Calculated properties

Within r2SCAN meta-GGA, ZrAl2 (space group Fd-3m) is found to have a formation energy of -0.60 eV per atom. As measured, ZrAl2 (P63/mmc) has a formation enthalpy of -147 kJ/mol (298.15 K, value recommended from a review of earlier thermodynamic measurements). PbFe2O(PO4)2 (space group Pmc21) was studied in r2SCAN+U, where its formation energy equals -2.12 eV per atom. Within r2SCAN meta-GGA, Zr2O (space group P312) is found to have a formation energy of -1.96 eV per atom. Within r2SCAN meta-GGA, LaPd3In2 (space group P6/mmm) is found to have a formation energy of -0.69 eV per atom. PbTi2O5 (space group Pmmn) was studied in r2SCAN+U, where its formation energy equals -2.79 eV per atom. Within r2SCAN+rVV10, Ba6SrZr(BO3)6 (space group R-3) is found to have a formation energy of -3.15 eV per atom. Within r2SCAN meta-GGA, Lu2Co12P7 (space group P-6) is found to have a formation energy of -0.72 eV per atom. Within DFT (PBEsol), Nb2RuB2 (space group P4/mnc) is found to have a formation energy of -0.67 eV per atom. Ca2SiO4 (space group Fd-3m) was studied in r2SCAN meta-GGA, where its formation energy equals -3.10 eV per atom. Experimentally, Ca2SiO4 (β, P21/c) has a formation enthalpy of -543.7 kcal/mol (298 K). Within r2SCAN meta-GGA, BaSr2Au8Sn3 (space group C2/m) is found to have a formation energy of -0.59 eV per atom. CuGa5O8 (space group F-43m) was studied in r2SCANh, where its formation energy equals -1.87 eV per atom. Within r2SCAN meta-GGA, K2WO4 (space group C2/m) is found to have a formation energy of -2.37 eV per atom. In the lab, it shows a formation enthalpy of -1582 kJ/mol (298.15 K, assessed thermochemical value). Within HSE06 hybrid DFT, TiNb7Si8O32 (space group I-42m) is found to have a formation energy of -2.72 eV per atom. Within r2SCAN+rVV10, Er4ZnIn3 (space group P4/mmm) is found to have a formation energy of -0.56 eV per atom. Within r2SCAN+rVV10, CdSnSbP (space group I2_12_12_1) is found to have a formation energy of -0.06 eV per atom. Within r2SCAN meta-GGA, PdAu (space group I4_1/amd) is found to have a formation energy of -0.11 eV per atom. Within r2SCAN meta-GGA, Hf6Nb30C36O (space group Cm) (non-spin-polarized) is found to have a formation energy of -0.70 eV per atom. ZrRuH3 (space group Pm-3m) was studied in r2SCAN+rVV10, where its formation energy equals -0.25 eV per atom. Within r2SCAN meta-GGA, Ba2Zn4Sn3Si (space group P4mm) is found to have a formation energy of -0.41 eV per atom. Within r2SCAN+rVV10, Ba3Sn2 (space group P4/mbm) is found to have a formation energy of -0.73 eV per atom. CuMg14AlO16 (space group Pmmm) was studied in r2SCAN meta-GGA, where its formation energy equals -2.83 eV per atom. Within r2SCAN meta-GGA, Ba2Hf3O8 (space group C2/m) is found to have a formation energy of -3.61 eV per atom. orthorhombic Bi2SiO5 (space group Cmc2_1) was studied in r2SCAN+D4, where its formation energy equals -2.04 eV per atom. Ca2P2S6 (space group C2/m) was studied in r2SCAN meta-GGA, where its formation energy equals -1.19 eV per atom. Within r2SCAN+rVV10, TlGaSe2 (space group I4/mcm) is found to have a formation energy of -0.67 eV per atom. Zr23NbN12 (space group Pmm2) was studied in r2SCAN meta-GGA, where its formation energy equals -1.36 eV per atom. polar orthorhombic ZrO2 was studied in HSEsol, where its formation energy equals -3.68 eV per atom. Experiment gives ZrO2 (monoclinic, P21/c) a formation enthalpy of -1100.6 kJ/mol, or -3.8023 eV/atom (298 K). TaNbW2B4 (space group Pmm2) was studied in r2SCAN meta-GGA, where its formation energy equals -0.64 eV per atom. Within r2SCAN+rVV10, double perovskite Sr2CdWO6 (space group P2_1/c) is found to have a formation energy of -2.69 eV per atom. Tl2HgSnSe4 (space group I-42m) was studied in r2SCAN meta-GGA, where its formation energy equals -0.44 eV per atom. Within r2SCAN+U, NiNb2O6 (space group Pbcn) is found to have a formation energy of -2.65 eV per atom. Ti3Pd4Zn4 (space group Immm) was studied in r2SCAN meta-GGA, where its formation energy equals -0.50 eV per atom.